{"formula": "Mo2SeTe3", "sg": "No. 156", "case": "+1.5% biaxial strain in the (0001) plane, other dimensions held", "xc": "CHGNet 0.3.0+D3(BJ) (machine-learned potential)", "energy relative to the unstrained structure [meV/atom]": 5.944, "average in-plane normal stress (+ tensile, − compressive) [GPa]": 2.419}
{"formula": "Cs6CdZnBr10", "sg": "I-42m", "case": "+1% biaxial strain in the (001) plane", "xc": "PBE", "mean atomic volume [Å3/atom]": 43.3}
{"formula": "Co3TeO6 (tricobalt tellurate)", "sg": "No. 146", "xc": "PET-OMat-S (machine-learned potential)", "remark": "not the ground state", "lowest zone-center optical phonon frequency (negative if imaginary) [cm⁻¹]": 121.6}
{"formula": "tantalum iridium silicide TaIrSi", "sg": "No. 62", "experiment": "volume 14.64 Å³/atom (diffraction)", "xc": "optB88-vdW", "mean atomic volume [Å3/atom]": 15.1}
{"formula": "barium strontium niobium oxide BaSrNb2O6", "sg": "No. 225", "case": "on the lattice of BaSrTi2O6", "xc": "LDA", "DOS near EF (about ±0.2 eV) [states/eV per atom]": 0.227}
{"formula": "Mo2SeS3", "case": "freestanding sheet, +1.6% uniaxial strain along a shortest lattice vector, other dimensions held", "xc": "PBEsol", "remark": "doubtful", "directional harmonic mean hole mass ⟨1/mh*⟩⁻¹ [m_0]": 0.573}
{"formula": "In2Al3P5", "sg": "Imm2", "case": "-1% biaxial strain in the (100) plane", "xc": "PBEsol", "lattice parameter along the a axis [angstrom]": 4.005, "lattice constant b [angstrom]": 19.72, "lattice parameter c [angstrom]": 5.564, "ρ_calc [g cm⁻³]": 3.517, "mean distance to the closest neighbouring atom [angstrom]": 2.381, "minimum first-shell distance around P [angstrom]": 2.340}
{"formula": "HfZr2GeO8", "sg": "No. 115", "xc": "optB88-vdW", "calculated Eg^dir [eV]": 1.014}
{"formula": "RuTiCN", "sg": "No. 186", "xc": "PBEsol", "DOS near EF (about ±0.2 eV) [states/eV per atom]": 0.452}
{"formula": "CdIn2Se2Te2", "sg": "C2", "case": "+1.5% uniaxial strain along [100]", "xc": "mBJ", "calculated Eg^dir [eV]": 1.561}
{"formula": "ScNaF4", "sg": "R-3m", "case": "+0.8% uniaxial strain along [0001]", "xc": "PBE", "average transverse strain [%]": -0.149}
{"formula": "SiSn", "sg": "I-4m2", "xc": "PBE", "lattice parameter along the a axis [angstrom]": 5.349, "lattice parameter c [angstrom]": 3.059, "ρ_calc [g cm⁻³]": 5.570, "mean distance to the closest neighbouring atom [angstrom]": 2.782}
{"formula": "Mn-Zn compound MnZn", "sg": "No. 221", "experiment": "volume 14.47 Å³/atom (diffraction)", "xc": "r2SCAN", "remark": "doubtful", "mean atomic volume [Å3/atom]": 14.3}
{"formula": "B2AsSb", "sg": "No. 115", "case": "-2% biaxial strain in the (001) plane", "xc": "PBE", "remark": "without LO-TO splitting", "highest phonon wavenumber at q = 0 (without LO–TO splitting) [cm⁻¹]": 681}
{"formula": "Ca-Cd compound CaCd", "sg": "No. 166", "xc": "PBEsol", "DOS near EF (about ±0.2 eV) [states/eV per atom]": 0.852}
{"formula": "Ge2C", "sg": "No. 44", "xc": "CHGNet 0.3.0 (machine-learned potential)", "remark": "doubtful: it relaxed to a cell whose proportions differ from the given one's by over 8%", "mean atomic volume [Å3/atom]": 15.2}